DFT results

| formula | space group | case | experimental value | theory | remark | result |
|---|---|---|---|---|---|---|
| TaSiCSn | P3m1 | - | - | rev-vdW-DF2 | - | density of states within about 0.2 eV of the Fermi level 0.765 states/eV per atom |
| cuprous oxide | Pn-3m, #224 | +0.75% uniaxial strain along [001] | - | rigid-ion Morse (force field) | - | energy relative to the unstrained cell -0.028 meV/atom; uniaxial stress, positive in tension -0.093 GPa |
| Pd | Fm-3m | - | Debye temperature 274 K (fcc) | DFT (PBEsol) | - | elastic Debye temperature 287.2 K |
| CdZnSSe | P3m1, #156 | +2.4% biaxial strain in the (0001) plane | - | DFT (PBE) | - | lattice constant a 4.219 Å; lattice constant c 6.647 Å; density 4.681 g/cm³; mean distance to the nearest neighbour 2.462 Å; shortest distance from S to its first shell of neighbours 2.359 Å; longest distance from S to its first shell of neighbours 2.577 Å |
| CrSbO2F2 | C2/c, #15 | - | - | PBE+U | - | lattice constant a 12.08 Å; lattice constant b 5.014 Å; lattice constant c 5.571 Å; β of the conventional cell 103.1 ° |
| Au2In | P63/mmc, #194 | - | - | DFT-LDA | doubtful: it includes the strain energy of another functional's geometry | formation energy -0.10 eV per atom |
| sulvanite copper niobium sulfide | - | - | a = 5.5 Å (294 K, diffraction) | DFT (PBEsol) | - | lattice constant a 5.413 Å; density 4.311 g/cm³; mean distance to the nearest neighbour 2.315 Å |
| Ti2W2RuCu3 | I4mm, #107 | - | - | LDA (VWN) | - | density of states within about 0.2 eV of the Fermi level 0.808 states/eV per atom |
| titanium diselenide | - | two-dimensional (2D) nanosheet | - | GFN1-xTB (tight binding) | without LO-TO splitting | highest zone-center phonon 243 cm⁻¹ |
| HfZrTa2O8 | Pm, #6 | - | - | DFT (PBEsol) | - | volume 10.9 Å³ per atom |
| Pb3Si5 | R3m, #160 | - | - | r2SCAN meta-GGA | - | density of states within about 0.2 eV of the Fermi level 0.074 states/eV per atom |
| CsCeO2 | P4/mmm | -1% uniaxial strain along [001] | - | DFT-LDA | - | magnetic moment 0.06 μB per atom |
| Ca2HfSnO6 | Fm-3m, #225 | on the lattice of Sr2HfSnO6 | - | DFT (PBEsol) | - | mean distance to the nearest neighbour 2.207 Å; mean distance from the Ca site to its 12 nearest neighbours 2.883 Å |
| Mn2FeCo9 | P4/mmm, #123 | - | - | r2SCAN+rVV10 | - | magnetic moment 2.12 μB per atom |
| TiVO4 | P-421m | -3% uniaxial strain along [110] | - | SevenNet-l3i5 (machine-learned potential) | - | volume 10.3 Å³ per atom |
| monoclinic ZrO2 | P21/c | - | band gap 5.5 eV | DFT (PBEsol) | - | calculated band gap 3.59 eV |